K3Al4(PO4)2F9 (P21/m): calculated and measured properties

Volume. Calculations give 12.56 Å³/atom with r²SCAN. Measurements give 12.53 Å³/atom (293 K, diffraction).